Q: What does r²SCAN give for GeMg<sub>2</sub>N<sub>4</sub>Sn (Pmn2<sub>1</sub>) (600 K)?
A: The third- to second-order force ratio F<sub>3</sub>/F<sub>2</sub> in percent at classical thermal displacements is 21, the four-phonon percentage of the total scattering rate of heat-carrying phonons is 5 and the percentage of κ<sub>lat</sub> carried by phonon coherences is 1.

Q: What does r²SCAN + SOC give for Ag<sub>2</sub>GeMgSe<sub>4</sub> (I-4) (remark: The undoped crystal's own electrons and holes change the coefficient by 10 μV/K or more up to 10¹⁸ per cm³ at 900 K, and the second set's often at heavier doping and lower temperature too. Those values hang on the gap, and on giving electrons and holes the same relaxation time. r2SCAN usually makes a gap too narrow. HSE06 gives these bands a gap of 1.54 eV)?
A: The intrinsic Seebeck coefficient at 600 K is -633 uV/K and the intrinsic Seebeck coefficient at 900 K is -438 uV/K.

Task: estimate the r²SCAN result for O<sub>4</sub>Pr<sub>2</sub>SiTe (Pbcm) (300 K).
Answer: lattice thermal conductivity 2.8 W/mK, monoisotopic lattice thermal conductivity 2.8 W/mK, polycrystalline lattice thermal conductivity (100 nm grain size) 2.2 W/mK, lattice component of thermal diffusivity 1.4 mm²/s, C<sub>V</sub> 1.94 MJ/(m³ K) and specific-heat-weighted anharmonic phonon linewidth in percent of frequency 1.5

Q: What does r²SCAN+U give for O<sub>4</sub>WZn<sub>2</sub> (C2/c)?
A: The Zn RMS displacement per axis at 298 K is 0.115 Å, the W RMS displacement per axis at 298 K is 0.066 Å and the O RMS displacement per axis at 298 K is 0.090 Å.

Q: What does r²SCAN and r²SCAN+rVV10 give for Cu<sub>3</sub>NbSeTe<sub>3</sub> (R3m)?
A: The static dielectric constant is 9.2.

Q: What does r²SCAN+rVV10 give for P2S7 (P21/c)?
A: The ΔE<sub>f</sub> is -0.17 eV/atom.

Q: What does r²SCAN+U+rVV10 give for caesium manganese bromide (P6<sub>3</sub>/mmc)?
A: The lattice vibrational free energy at 50 K is 16 meV atom⁻¹, the lattice vibrational free energy at 100 K is 7 meV atom⁻¹, the lattice vibrational free energy at 200 K is -25 meV atom⁻¹, the lattice vibrational free energy at 298 K is -69 meV atom⁻¹, the lattice vibrational free energy at 600 K is -249 meV atom⁻¹ and the lattice vibrational free energy at 1000 K is -548 meV atom⁻¹.

Task: estimate the r²SCAN result for SrNi2Si (Pmmn).
Answer: lattice vibrational free energy at 50 K 36 meV atom⁻¹, lattice vibrational free energy at 100 K 33 meV atom⁻¹, lattice vibrational free energy at 200 K 16 meV atom⁻¹, lattice vibrational free energy at 298 K -12 meV atom⁻¹, lattice vibrational free energy at 600 K -137 meV atom⁻¹ and lattice vibrational free energy at 1000 K -363 meV atom⁻¹

Task: estimate the r²SCAN+rVV10 and r²SCAN result for aluminium thiophosphate (P-42c).
Answer: maximum longitudinal piezoelectric stress coefficient 0.01 C/m2, maximum d<sub>33</sub> over all directions 2.2 pC/N, unsigned hydrostatic piezo coefficient d<sub>h</sub> 0.0 pC/N, maximum longitudinal piezoelectric voltage coefficient 44.6 mV m/N, max. thickness-mode k² 0.0 % and maximum TSM electromechanical coupling k² 0.1 %

Q: What does r²SCAN+U give for MgCrF6 (R-3)?
A: The pressure shift rate of the highest-frequency vibrational mode is -0.2 cm-1/GPa, the mode Grüneisen parameter γ(ω<sub>max</sub>) is -0.01, the min. Grüneisen γ (modes ≥ 50 cm-1) is -0.01 and the bulk modulus is 24 GPa.

Q: What does r²SCAN give for LiRhS<sub>4</sub> (P2<sub>1</sub>/c) (300 K)?
A: The lattice thermal conductivity along the a axis is 14 W/mK, the κ<sub>ph</sub> ∥ b is 15 W/mK and the lattice part of the thermal conductivity along c is 16 W/mK.

Q: What does r²SCAN+rVV10 give for As<sub>2</sub>Sr<sub>4</sub>Te (Fd-3m) (300 K)?
A: The lattice thermal conductivity is 2.1 W/mK, the monoisotopic lattice thermal conductivity is 2.1 W/mK, the polycrystalline lattice thermal conductivity (100 nm grain size) is 1.5 W/mK, the lattice component of thermal diffusivity is 2.2 mm²/s, the C<sub>V</sub> is 0.98 MJ/(m³ K) and the specific-heat-weighted anharmonic phonon linewidth in percent of frequency is 1.4.

Task: estimate the r²SCAN result for A15 RhV<sub>3</sub> (600 K).
Answer: third- to second-order force ratio F<sub>3</sub>/F<sub>2</sub> in percent at classical thermal displacements 14, four-phonon percentage of the total scattering rate of heat-carrying phonons 15 and percentage of κ<sub>lat</sub> carried by phonon coherences 1

Q: What does r²SCAN give for FeNiSb<sub>2</sub>Ti<sub>2</sub> (R3m) (remark: signs depend on the cell's orientation)?
A: The second-harmonic generation coefficient d33 is -197 pm/V, the second-harmonic generation coefficient d31 is -52.5 pm/V and the second-harmonic generation coefficient d22 is -42.5 pm/V.

Q: What does HSE give for the Bi 4f7/2 core level of BiSbTe<sub>3</sub> (P2/m)?
A: The core-level binding energy referenced to the VBM is 156.38 eV.

Task: estimate the r²SCAN+rVV10 result for manganese thiophosphate (R-3) (300 K).
Answer: lattice thermal conductivity along the a axis 6.2 W/mK, κ<sub>ph</sub> ∥ b 6.2 W/mK and lattice part of the thermal conductivity along c 1.6 W/mK
In experiments on MnPS3 (C2/m), the thermal conductivity is 6.3 W/(m K) (single crystal, in the basal plane, 300 K, time-resolved magneto-optical Kerr effect) and the thermal conductivity is 1.1 W/(m K) (single crystal, along c, 300 K, time-resolved magneto-optical Kerr effect).

Q: What does PBEsol + SOC give for LaAgSb2 (P4/nmm)?
A: The phonon cutoff energy is 20 meV.

Q: What does r²SCAN give for NaGaO2 (R-3m) (at 300 K)?
A: The lattice thermal conductivity is 12 W/mK, the monoisotopic lattice thermal conductivity is 13 W/mK, the polycrystalline lattice thermal conductivity (100 nm grain size) is 9.0 W/mK, the lattice component of thermal diffusivity is 3.9 mm²/s, the C<sub>V</sub> is 3.21 MJ/(m³ K) and the specific-heat-weighted anharmonic phonon linewidth in percent of frequency is 2.3.

Q: What does r²SCAN give for CaIn<sub>4</sub>Ni<sub>2</sub>Sr (Amm2)?
A: The resistivity temperature coefficient α at 300 K is 0.35 % per K, the 77 K resistivity is 3.8 micro-ohm cm, the 8 nm wire resistivity at 300 K along the best of three axes is 28 micro-ohm cm, the current-weighted electron mean free path at 300 K is 9.5 nm, the transport relaxation time τ<sub>tr</sub> (Drude model, 300 K) is 14 fs and the electronic contribution to the thermal conductivity at 300 K (Wiedemann–Franz law) is 38 W/mK.

Q: What does r²SCAN give for potassium beryllium phosphate (Pna2<sub>1</sub>)?
A: The elastic stiffness constant C<sub>11</sub> is 74.1 GPa, the elastic stiffness constant C<sub>12</sub> is 37.5 GPa, the elastic stiffness constant C<sub>13</sub> is 48.7 GPa, the elastic stiffness constant C<sub>22</sub> is 128 GPa, the elastic stiffness constant C<sub>23</sub> is 29.0 GPa and the elastic stiffness constant C<sub>33</sub> is 143 GPa.

Q: What does r²SCAN give for CdGeN2 (I-42d)?
A: The elastic stiffness constant C<sub>11</sub> is 249 GPa, the elastic stiffness constant C<sub>12</sub> is 123 GPa, the elastic stiffness constant C<sub>13</sub> is 138 GPa, the elastic stiffness constant C<sub>33</sub> is 188 GPa, the elastic stiffness constant C<sub>44</sub> is 110 GPa and the elastic stiffness constant C<sub>66</sub> is 95.3 GPa.

Q: What does r²SCAN give for Cd<sub>3</sub>S<sub>4</sub>Zn (P-43m)?
A: The Kurtz–Perry effective second-harmonic generation coefficient d<sub>KP</sub> is 12.2 pm/V, the maximum SHG coefficient d for parallel pump and harmonic polarizations is 16.6 pm/V, the refr. index is 2.347 and the Miller's delta is 0.133 pm/V.

Q: What does r²SCAN + SOC give for Cu<sub>2</sub>GaInTe<sub>4</sub> (I-4) (remark: The undoped crystal's own electrons and holes change the coefficient by 10 μV/K or more up to 10¹⁸ per cm³ at 600 K and up to 10¹⁹ at 900 K, and the second set's often at heavier doping and lower temperature too. Those values, of which some even have their sign reversed, hang on the gap, and on giving electrons and holes the same relaxation time. r2SCAN usually makes a gap too narrow. HSE06 gives these bands a gap of 1.00 eV)?
A: The carrier concentration n = p in the undoped material at 300 K is 2.4e+14 cm^-3, the carrier concentration n = p in the undoped material at 600 K is 9.4e+16 cm^-3 and the carrier concentration n = p in the undoped material at 900 K is 1.3e+18 cm^-3.

Task: estimate the r²SCAN + SOC result for p-type carriers in O<sub>11</sub>SrTa<sub>2</sub>V<sub>2</sub> (Cm).
Answer: maximum S²σ/τ at 300 K 9.8 ×10¹⁰ W/(m K² s), maximum S²σ/τ at 600 K 21 ×10¹⁰ W/(m K² s) and maximum S²σ/τ at 900 K 28 ×10¹⁰ W/(m K² s)

Q: What does r²SCAN give for Mg<sub>3</sub>Nb<sub>6</sub>O<sub>11</sub> (P-3m1)?
A: The averaged Mg self-IFC is 177 N/m, the averaged Nb self-IFC is 408 N/m and the averaged O self-IFC is 203 N/m.

Q: What does r²SCAN give for calcium thioaluminate (Pnma)?
A: The Ca rms displacement from equilibrium along a, ⟨u_a²⟩^(1/2), at 298 K is 0.094 Å, the rms vibrational amplitude of Ca in the b direction at 298 K is 0.105 Å, the rms thermal displacement of Ca atoms parallel to c at 298 K is 0.101 Å, the Al rms displacement from equilibrium along a, ⟨u_a²⟩^(1/2), at 298 K is 0.102 Å, the rms vibrational amplitude of Al in the b direction at 298 K is 0.097 Å and the rms thermal displacement of Al atoms parallel to c at 298 K is 0.088 Å.

Q: What does r²SCAN give for K3Zn(NO3)Cl4 (Pnma)?
A: The averaged K self-IFC is 29 N/m, the averaged Zn self-IFC is 135 N/m, the averaged N self-IFC is 945 N/m, the averaged Cl self-IFC is 59 N/m and the averaged O self-IFC is 375 N/m.

Q: What does r²SCAN give for BiNiZr (F-43m)?
A: The electron-phonon resistivity at 300 K is 52.0 micro-ohm cm.

Task: estimate the r²SCAN+U result for BaFe<sub>2</sub>O<sub>14</sub>P<sub>4</sub> (P-1).
Answer: lattice vibrational free energy at 50 K 92 meV atom⁻¹, lattice vibrational free energy at 100 K 91 meV atom⁻¹, lattice vibrational free energy at 200 K 83 meV atom⁻¹, lattice vibrational free energy at 298 K 70 meV atom⁻¹, lattice vibrational free energy at 600 K -4 meV atom⁻¹ and lattice vibrational free energy at 1000 K -152 meV atom⁻¹

Task: estimate the r²SCAN + SOC result for electron carriers in GaGeS (R-3m) (remark: The undoped crystal's own electrons and holes change the coefficient by 10 μV/K or more up to 10¹⁸ per cm³ at 600 K and up to 10¹⁹ at 900 K, and the second set's often at heavier doping and lower temperature too. Those values hang on the gap, and on giving electrons and holes the same relaxation time. r2SCAN usually makes a gap too narrow. HSE06 gives these bands a gap of 0.67 eV).
Answer: maximum S²σ/τ at 300 K 4.7 ×10¹⁰ W/(m K² s), maximum S²σ/τ at 600 K 20 ×10¹⁰ W/(m K² s) and maximum S²σ/τ at 900 K 41 ×10¹⁰ W/(m K² s)

Task: estimate the r²SCAN result for KSb4F13 (I-4).
Answer: largest phonon frequency in the Brillouin zone 583 cm⁻¹, frequency of the highest longitudinal optical (LO) mode at the Γ point 583 cm⁻¹, mean vibrational frequency 233 cm⁻¹, Debye temperature from the mean phonon frequency 447 K, widest gap in the phonon density of states 139 cm⁻¹ and zero-point energy (ZPE) 43.3 meV atom⁻¹

Q: What does r²SCAN give for morinite (NaCa<sub>2</sub>Al<sub>2</sub>(PO<sub>4</sub>)<sub>2</sub>(OH)F<sub>4</sub>·2H<sub>2</sub>O)?
A: The Al rms displacement from equilibrium along a, ⟨u_a²⟩^(1/2), at 298 K is 0.078 Å, the rms vibrational amplitude of Al in the b direction at 298 K is 0.065 Å, the rms thermal displacement of Al atoms parallel to c at 298 K is 0.070 Å, the H rms displacement from equilibrium along a, ⟨u_a²⟩^(1/2), at 298 K is 0.147 Å, the rms vibrational amplitude of H in the b direction at 298 K is 0.136 Å and the rms thermal displacement of H atoms parallel to c at 298 K is 0.140 Å.